DFT results

Pt2Al3 (P-3m1); r²SCAN; cell volume per atom 15.9 Å3/atom
BeGeN2 (Pca21); r²SCAN; crystal density 4.90 g/cm^3; formation energy with respect to competing phases 107 meV atom⁻¹; cohesive energy 4.97 eV atom⁻¹
Hg3Zn2TeS4 (Imm2); HSE; theoretical direct gap Eg^dir 0.33 eV; theoretical band gap with SOC 0.32 eV
AgAlS2 (P3m1), (11-20) surface; r²SCAN; specific surface energy 0.45 J/m2
Sc18Mo2PoO36 (P-3); r²SCANh; formation energy from the elements -3.42 eV atom⁻¹
Ti8MnCu3 (P4/mmm), (110) surface; r²SCAN; work function Φ 3.82 eV
molybdenum sulfide selenide (P-3m1); optB86b-vdW; cell volume per atom 19.4 Å3/atom
Al15Ge16O45(BO3) (P3); r²SCAN; formation energy from the elements -2.41 eV atom⁻¹
Ho2VO4(PO4) (I-4m2); r²SCAN (remark: 4f moments left out); net magnetic moment μ 0.00 μB per atom
CrP2O7 (012) (P21); r²SCAN+U+rVV10 (remark: may be polar); specific surface energy 1.01 J/m2
lanthanum borogermanate (P3121); r²SCAN; crystal density 5.16 g/cm^3; formation energy with respect to competing phases 7 meV atom⁻¹; cohesive energy 6.26 eV atom⁻¹
wurtzite-stannite Cu2CdSiSe4; an optimally tuned hybrid (PBE-based); tuned amount of Fock exchange in the short range 26.6 %; spread Ω of the Wannier function used in the optimal tuning 4.30 Å²
AuSn7Ge16O48 (C2), (20-1) surface; r²SCAN; specific surface energy 0.95 J/m2
ScMoGe (Pnma), (101) surface; r²SCAN; specific surface energy 1.79 J/m2
Ag4Bi2O5 (Pnna); HSE; theoretical direct gap Eg^dir 2.91 eV; theoretical band gap with SOC 2.73 eV
Sc3RuC4 (Immm); r²SCAN; bulk modulus 193 GPa
Ba7Sr5Mo4N16 (P21); a learned potential, on slabs that it relaxed and DFT didn't; area-weighted surface energy of the Wulff shape (MLIP-relaxed slabs, no DFT relaxation) 0.88 J/m2; relative area of the predominant {hkl} family on the equilibrium crystal shape (ECS), from MLIP-optimized slabs without DFT reoptimization 47 %; equilibrium crystal shape (ECS) flatness (slabs relaxed by ML potential, not DFT) 1.18; equilibrium morphology elongation (slabs optimised with an ML potential, not with DFT) 1.11; Wulff shape sphericity (MLIP-relaxed slabs, no DFT relaxation) 0.875
Mg(IO3)2 (P3), scheme: MBD-FI, parts: layers; HSE06+TS (on r²SCAN+rVV10's structures); interlayer binding energy at the HSE06+TS level 62.1 meV/Å^2
magnesium orthotellurate (R-3); r²SCAN+rVV10; conduction-band density of states effective mass 0.44 mₑ; m*_DOS,h 12.74 mₑ; minimum CB to CB+1 separation ΔE_min around the CBM 1.55 eV; smallest principal value of the conduction-band effective mass tensor 0.44 mₑ; electron effective mass in the heaviest direction 0.49 mₑ; energy of the lowest opposite-spin conduction state above the conduction band minimum 0.00 eV
B1 cadmium sulphide; HSE; theoretical direct gap Eg^dir 2.77 eV; vs measured: CdS (hexagonal (wurtzite), P63mc): band gap = 2.44 eV (powder, UV-Vis diffuse reflectance)
Ho6Pd2In (Immm); r²SCAN; cell volume per atom 26.1 Å3/atom
barium copper sulfur fluoride (102) (P4/nmm); r²SCAN+rVV10; specific surface energy 0.62 J/m2
CuNi2O4 (C2/m), (31-1) surface; r²SCAN; work function Φ 5.37 eV
CdSiN2 (Pna21), S at the Si position (SSi); the study of a defect in HSE06 (with r²SCAN's lattice and size correction); EC − ED (HSE06) 0.13 eV